DFT results

Crystal; Case; Theory; Calculated lowest direct band-gap energy E_dir [eV]; expt.
wurtzite cadmium(II) telluride; pressure: 1.5 GPa; rev-vdW-DF2; 0.620; CdTe (P63mc): band gap = 1.47 eV (film, UV-Vis absorption)